{"formula": "ZrVS4", "sg": "P-3m1, trigonal", "case": "+1% (0001) biaxial strain", "xc": "PBE+D3(BJ)", "remark": "doubtful", "density of states within about 0.2 eV of the Fermi level [states/eV per atom]": 0.314, "spin polarisation near the Fermi level [%]": 83.65}
{"formula": "TaW2N3", "sg": "P-6m2, hexagonal", "xc": "LAK", "remark": "doubtful: it includes the strain energy of another functional's geometry", "energy of formation [eV/atom]": -0.42}
{"formula": "Pb2YInSe5", "sg": "Cmc2_1, orthorhombic", "xc": "PBEsol", "density [g/cm³]": 6.987, "mean distance to the nearest neighbour [Å]": 2.744, "lattice constant a [Å]": 4.102, "lattice constant b [Å]": 18.08, "lattice constant c [Å]": 12.98, "mean distance from the Pb site to its 8 nearest neighbours [Å]": 3.249}
{"formula": "Al2NP", "sg": "P-4m2, tetragonal", "xc": "PBEsol", "lowest optical phonon at the zone centre (negative if imaginary) [cm⁻¹]": 203.6}
{"formula": "InOCl (indium oxide chloride)", "case": "nanosheet", "xc": "SevenNet-l3i5 (machine-learned potential)", "lowest optical phonon at the zone centre (negative if imaginary) [cm⁻¹]": 68.70}
{"formula": "YLuF6", "sg": "P2/m, monoclinic", "xc": "LAK", "volume [Å³/atom]": 14.1}
{"formula": "InGa2N3", "sg": "P6_3mc, hexagonal", "xc": "r2SCAN", "bulk modulus [GPa]": 171}
{"formula": "PbSi3Ge4", "sg": "P3m1, trigonal", "xc": "PBE", "density [g/cm³]": 4.955, "mean distance to the nearest neighbour [Å]": 2.466, "lattice constant a [Å]": 4.069, "lattice constant c [Å]": 13.61, "mean distance from the Pb site to its 4 nearest neighbours [Å]": 2.671}
{"formula": "BaSnZr2O6", "sg": "P4/mmm, tetragonal", "xc": "PBE", "density [g/cm³]": 5.966, "mean distance to the nearest neighbour [Å]": 2.269, "lattice constant a [Å]": 4.207, "lattice constant c [Å]": 8.406, "mean distance from the Sn site to its 12 nearest neighbours [Å]": 2.964}
{"formula": "4H-carborundum", "sg": "P6_3mc, hexagonal", "case": "+2.4% strain applied along the [1-100] axis", "xc": "PBEsol", "lowest optical phonon at the zone centre (negative if imaginary) [cm⁻¹]": 185.8}
{"formula": "NaBiCl4 (sodium tetrachlorobismuthate)", "case": "nanosheet, biaxially strained in plane by +4%", "xc": "LDA", "ionization energy [eV]": 7.65}
{"formula": "Cu2SSe", "sg": "P3m1, trigonal", "case": "+2% (0001) biaxial strain, out-of-plane dimension fixed", "xc": "LDA", "calculated band gap [eV]": 0.00}
{"formula": "CdZnSeTe", "sg": "P3m1, trigonal", "case": "ε = +2.4% along [11-20], all other strain components zero", "xc": "Stillinger-Weber (force field)", "energy relative to the unstrained cell [meV/atom]": 4.134, "uniaxial stress, positive in tension [GPa]": 1.978}
{"formula": "TiSnS4", "sg": "I-4m2, tetragonal", "case": "under 1.5 GPa", "xc": "PBE", "volume [Å³/atom]": 23.9}
{"formula": "WSe2 (tungsten(IV) selenide)", "case": "nanosheet, fixed WS2 cell", "xc": "HSE06", "calculated band gap [eV]": 2.00}
{"formula": "ScGe2GaTe5", "sg": "P3m1, trigonal", "case": "fixed ScGe2SbTe5 cell", "xc": "rev-vdW-DF2", "mean distance to the nearest neighbour [Å]": 2.881, "mean distance from the Ga site to its 6 nearest neighbours [Å]": 3.006}
{"formula": "Al2AsBi", "sg": "P3m1", "case": "on the lattice of Al2AsSb", "xc": "HSEsol", "calculated smallest direct gap [eV]": 0.259}
{"formula": "TiO2-II", "sg": "Pbcn", "case": "+2.4% biaxial strain in the (010) plane", "xc": "Buckingham (force field)", "volume [Å³/atom]": 10.3, "experiment": "unstrained TiO2 (P42/mnm): volume 10.41 Å³/atom (diffraction)"}
{"formula": "Sn2OF2", "sg": "C2/m, monoclinic", "case": "+0.8% (100) biaxial strain", "xc": "rev-vdW-DF2", "remark": "doubtful: the cell may not be fully relaxed", "lattice constant a [Å]": 9.158, "density [g/cm³]": 5.132, "mean distance to the nearest neighbour [Å]": 2.136, "shortest distance from O to its first shell of neighbours [Å]": 2.080, "longest distance from O to its first shell of neighbours [Å]": 2.128, "strain normal to the (100) plane [%]": -0.587, "experiment": "Sn2OF2 (C2/m): a = 9.296, b = 8.076, c = 5.074 Å (diffraction structure determination, on the paper's own axes); unstrained Sn2OF2 (C2/m): density 5.11 g/cm³ (single crystal, measured density)"}
{"formula": "CdZn2Te3", "sg": "C222, orthorhombic", "xc": "PBEsol", "density [g/cm³]": 6.511, "mean distance to the nearest neighbour [Å]": 2.684, "lattice constant a [Å]": 4.250, "lattice constant b [Å]": 7.662, "lattice constant c [Å]": 9.806, "mean distance from the Zn site to its 4 nearest neighbours [Å]": 2.667}
{"formula": "Sc3SnC", "sg": "Pm-3m, cubic", "case": "fixed Sc3AlC cell", "xc": "PBEsol", "calculated band gap [eV]": 0.00}
{"formula": "ZrTaMoSi6", "sg": "P2", "xc": "PET-OMAD-S (machine-learned potential)", "shear modulus (Hill average) [GPa]": 113.2, "Young's modulus (Hill average) [GPa]": 276.1, "Poisson's ratio (Hill average)": 0.219, "longitudinal speed of sound in a polycrystal [km/s]": 6.795, "transverse speed of sound in a polycrystal [km/s]": 4.074, "elastic Debye temperature [K]": 550.1}
{"formula": "hexagonal close-packed elemental magnesium", "case": "-2.4% (11-20) biaxial strain", "xc": "PBEsol", "strain normal to the (11-20) plane [%]": 2.252}
{"formula": "AgInSTe", "sg": "C2, monoclinic", "case": "atomic ordering with I212121 symmetry", "xc": "MACE-MPA-0+D3(BJ) (machine-learned potential)", "volume [Å³/atom]": 28.5}
{"formula": "hexagonal close-packed iridium", "xc": "PBEsol", "density of states within about 0.2 eV of the Fermi level [states/eV per atom]": 1.113, "mean Fermi velocity [10⁵ m/s]": 5.826}
{"formula": "Mg2SSe", "sg": "P4/mmm, tetragonal", "case": "-1.5% strain applied along the [110] axis", "xc": "WC", "hole mass (harmonic mean over directions) [m_e]": 0.408}
{"formula": "CuAlO2 (copper(I) aluminate)", "sg": "I-42d, tetragonal", "case": "+1.6% (001) biaxial strain", "xc": "PBEsol", "energy relative to the unstrained cell [meV/atom]": 2.291, "mean in-plane stress, positive in tension [GPa]": 2.213}
{"formula": "MoSTe", "sg": "R3m", "xc": "SCAN", "remark": "doubtful: it includes the strain energy of another functional's geometry", "energy of formation [eV/atom]": -0.57}
{"formula": "InB2N3", "sg": "C2/m, monoclinic", "xc": "r²SCAN+rVV10", "mean distance from the In site to its 3 nearest neighbours [Å]": 2.088}
{"formula": "MnCl2 (manganese dichloride)", "sg": "C2/m, monoclinic", "xc": "rev-vdW-DF2", "largest spin moment on one atom [μB]": 4.401}
{"formula": "Fe5Co2Pt2Ni", "sg": "P4/mmm, tetragonal", "case": "-1% strain applied along the [110] axis", "xc": "PBEsol", "lattice constant a [Å]": 2.654, "lattice constant c [Å]": 16.89, "density [g/cm³]": 11.81, "mean distance to the nearest neighbour [Å]": 2.474, "shortest distance from Ni to its first shell of neighbours [Å]": 2.477, "longest distance from Ni to its first shell of neighbours [Å]": 2.654}
{"formula": "In3Ga3S2Se4", "sg": "Cm, monoclinic", "case": "-1% strain applied along the [100] axis", "xc": "r²SCAN+D3(BJ)", "calculated band gap [eV]": 1.10}